First-principles data

Crystal & Symmetry & Case & experiment & Theory & Result \\
\hline
monoclinic ScTa5 & Cm & at 1 gigapascals & - & r²SCAN+SOC & calculated electronic band gap 0.00 eV \\
cubic MgAu2Ga & Fm-3m & +1.6% equibiaxial strain in (001) & - & DFT-r2SCAN & electronic density of states near the Fermi level (within about 0.2 eV) 0.269 states/eV per atom; average electron speed at the Fermi level 11.62 10⁵ m/s \\
orthorhombic Co5CuTi6 & Cmmm & - & - & DFT-PBEsol & maximum distance from Ti to its first-shell neighbors 2.578 Å \\
orthorhombic EuBr3 & Cmcm & - & - & rev-vdW-DF2 & magnetic moment per atom 1.51 μB per atom \\
rhombohedral Zr5In2N3 & R-3m & - & - & DFT-r2SCAN & formation energy from the elements -1.39 eV atom⁻¹ \\
trigonal Sn2MoSe2Te4 & P3m1 & - & - & DFT-r2SCAN & electronic density of states near the Fermi level (within about 0.2 eV) 0.455 states/eV per atom \\
monoclinic Bi2SSe2 & C2/m & - & - & PET-MAD-S 1.6 (machine-learned potential) & cell volume per atom 30.0 Å³/atom \\
Rh2O3(II)-type In2O3 & - & - & In2O3 (cubic, Ia-3): band gap 2.8 eV & DFT (LDA) & calculated direct band gap 0.871 eV \\
monoclinic Pd2CoSn4 & C2/m & -1.5% equibiaxial strain in (001) & - & DFT-r2SCAN & electronic density of states near the Fermi level (within about 0.2 eV) 0.445 states/eV per atom; E_strained − E_unstrained 2.967 meV per atom; average in-plane normal stress (+ tensile, − compressive) -1.437 GPa \\
tetragonal Be2CdTe3 & I4/mmm & - & - & DFT-PBEsol & electronic density of states near the Fermi level (within about 0.2 eV) 0.350 states/eV per atom \\
cubic MoC & - & - & - & vdW-DF-cx & electronic density of states near the Fermi level (within about 0.2 eV) 0.650 states/eV per atom; average electron speed at the Fermi level 5.708 10⁵ m/s; energy per atom referenced to the WC-type structure 299.5 meV per atom \\
C14H8Hg2I4S6 & P-1 & +0.75% biaxial strain in the (001) plane & unstrained C14H8Hg2I4S6 (P-1): volume 17.91 Å³/atom (100 K, diffraction) & rVV10 & cell volume per atom 18.0 Å³/atom \\